According to RPBE+SOC, an atomically thin sheet of SSe3VW (on the lattice of WMoSSe3) has a density of electronic states g(E) within roughly 0.2 eV on either side of the Fermi level of 0.647 states/eV per atom.

According to DFT-PBE, Ge2Ni2Pt5Sc4 (space group Pbam, No. 55) has a largest on-site spin moment of 0.000 μ_B.

According to DFT-PBE, CrGeTe2 (space group Pnnm) (+1.6% biaxial strain in the (001) plane) has a mean atomic volume of 25.9 Å3/atom.

At the MACE-MPA-0 (machine-learned potential) level, Ca2O6SnTi (space group P4/mmm, No. 123) shows a mean atomic volume of 12.6 Å3/atom.

At the DFT-PBEsol level, O5Pb2W (space group C2/m, No. 12) shows a theoretical E_gap of 2.83 eV. Experiment gives it a band gap of 3.9 eV (powder, UV/Vis reflectance absorption edge).

According to DFT-PBEsol, BaIrO4Sr (space group I4mm, No. 107) (-1.2% biaxial strain in the (001) plane) has an a-axis length of 3.886 Å, a c of 12.97 Å, a density of 8.159 g/cc, a mean NN distance of 2.146 Å, a d_min(Ba–first shell) of 2.524 Å and a maximum first-shell bond length around barium of 2.837 Å.

At the DFT-PBEsol level, rutile-type zirconium(IV) oxide (space group P42/mnm, No. 136) shows a mean atomic volume of 12.7 Å3/atom. When ZrO2 (P21/c) is measured, the volume is 11.73 Å³/atom (298 K, diffraction).

At the DFT-PBEsol level, As4Fe4RbSr (space group C2/m, No. 12) (remark: doubtful) shows an a-axis length of 13.47 Å.

According to GFN1-xTB (tight binding), CuPt-ordered InP0.5As0.5 (+1.5% biaxial strain in the (0001) plane) has a lowest zone-center optical phonon frequency (negative if imaginary) of 30.84 1/cm.

According to DFT-PBEsol, an atomically thin sheet of HfMoSe2Te2 has a mean NN distance of 2.628 Å, a vertical height h between the lowest and highest atoms of 3.555 Å, an a-axis length of 3.557 Å, a lattice parameter b of 6.108 Å and an average Mo-site bond length (6 nearest neighbors) of 2.658 Å.

According to DFT-r2SCAN, F4FeSn (space group Cmmm, No. 65) (remark: doubtful: it includes the strain energy of another functional's geometry) has an enthalpy of formation of -2.30 eV atom⁻¹.

According to DFT-PBEsol, ordered Ga0.2Al0.8P (space group Imm2, No. 44) has a density of 2.707 g/cc, a mean NN distance of 2.365 Å, an a-axis length of 3.867 Å, a lattice parameter b of 19.32 Å, a c of 5.461 Å and an average P-site bond length (4 nearest neighbors) of 2.366 Å.

At the AM05 level, rock-salt nickel monocarbide (remark: without LO-TO splitting) shows a highest Γ-point phonon frequency of 116 1/cm.

At the DFT-PBE level, O6Si2Ti (space group C222, No. 21) shows a hole conductivity effective mass (directional harmonic mean) of 2.068 m₀.

According to DFT-PBEsol, ordered W0.5Mo0.5N (space group P-3m1, No. 164) (+3.6% shear strain between [0001] and [11-20]) has a density of electronic states g(E) within roughly 0.2 eV on either side of the Fermi level of 0.435 states/eV per atom, a mean carrier speed at the Fermi energy of 7.355 10⁵ m/s, a total energy per atom referenced to zero strain of 11.96 meV/atom and a shearing stress of 10.79 GPa.

At the DFT-PBE level, AgAlLi4Pt2 (space group R-3m, No. 166) shows a density of electronic states g(E) within roughly 0.2 eV on either side of the Fermi level of 0.273 states/eV per atom.